Computed values

Compound & Space group & Case & Theory & Remark & Highest zone-center phonon [cm-1] & experimental value \\
\hline
SnGe2O6 & P-31m & - & r2SCAN & without LO-TO splitting & 753 & - \\
AlAuCs$_{2}$H$_{6}$ & Cm, #8 & with the lattice vectors of Cs$_{2}$AuGaH$_{6}$ & PBEsol & without LO-TO splitting & 2029 & - \\
Al$_{2}$In$_{2}$N$_{3}$P & Cm, #8 & uniaxial [001] strain of +1% & r2SCAN & without LO-TO splitting & 683 & - \\
Be4Se3O & P-43m & - & r2SCAN & without LO-TO splitting & 657 & - \\
Al$_{2}$B$_{3}$P$_{5}$ & Imm2, #44 & - & PBEsol & without LO-TO splitting & 732 & - \\
Zn$_{2}$Pt$_{2}$LaBa & P-3m1, #164 & - & BLYP & without LO-TO splitting & 171 & - \\
Cu2CdSiSTe2Se & Cm & +1.2% shear strain between [100] and [010] & HSE06 & without LO-TO splitting & 455 & - \\
Ir$_{3}$Pd$_{3}$GeSi$_{2}$ & P-6, #174 & - & SevenNet-0 (machine-learned potential) & without LO-TO splitting & 374 & - \\
Pd2In3 & P-3m1 & -2.4% biaxial strain in the (0001) plane, other dimensions held & PET-OMat-S (machine-learned potential) & without LO-TO splitting & 177 & - \\
Ru$_{5}$Nb & P-62m, #189 & - & PET-OMAD-S (machine-learned potential) & without LO-TO splitting & 228 & - \\
Sn$_{2}$Si$_{7}$C & R3m, #160 & +1.5% biaxial strain in (0001), no Poisson relaxation & r2SCAN & without LO-TO splitting & 714 & - \\
ZnO & - & +2.4% biaxial strain in (10-10), no Poisson relaxation & rigid-ion Morse (force field) & without LO-TO splitting & 614 & ZnO (P63mc): highest zone-centre phonon 552 cm⁻¹ (the silent B1 mode, at 10 K, by inelastic neutron scattering, on a single crystal) \\
RuNb$_{2}$ & P-3m1, #164 & under 4 GPa & PET-OMAD-S (machine-learned potential) & without LO-TO splitting & 242 & - \\
Hg$_{7}$Se$_{5}$Te$_{2}$ & R-3m, #166 & - & PET-MAD-S 1.6 (machine-learned potential) & without LO-TO splitting & 137 & - \\
gamma-AlTi & - & - & r2SCAN & without LO-TO splitting & 314 & - \\
CuBa$_{2}$TeO$_{6}$ & I4/mmm, #139 & - & r2SCAN & without LO-TO splitting & 691 & - \\
PtGe2 & Fm-3m & - & r2SCAN & without LO-TO splitting & 169 & - \\
Ti2Mo2C3 & C2/m & on the lattice of Ti2Cr2C3 & r2SCAN & without LO-TO splitting & 1016 & - \\
PtCuSrGe$_{2}$ & I-4m2, #119 & - & PET-OMat-S (machine-learned potential) & without LO-TO splitting & 197 & - \\
Sb$_{2}$Se$_{2}$Te & R-3m, #166 & shear strain of +3% between the [11-20] and [0001] directions & HSE06+D3 & without LO-TO splitting & 206 & - \\
NiCuBa$_{2}$O$_{4}$ & C2/m, #12 & -1% (001) biaxial strain & SevenNet-l3i5+D3(BJ) (machine-learned potential) & without LO-TO splitting & 564 & - \\
orthorhombic Sb2Se3 & Pnma & -1% biaxial strain in the (100) plane & PET-OMat-S+D3(BJ) (machine-learned potential) & without LO-TO splitting & 214 & unstrained Sb2Se3 (orthorhombic Pbnm, Pnma): highest zone-centre phonon 213.3 cm⁻¹ (single crystal, Raman spectroscopy) \\
ordered Ge$_{0.625}$Si$_{0.375}$ & Pm, #6 & +1.2% (001) biaxial strain & GFN1-xTB (tight binding) & without LO-TO splitting & 323 & - \\
pyrite-type MgO$_{2}$ & - & -1.5% (001) biaxial strain & PBEsol & without LO-TO splitting & 917 & - \\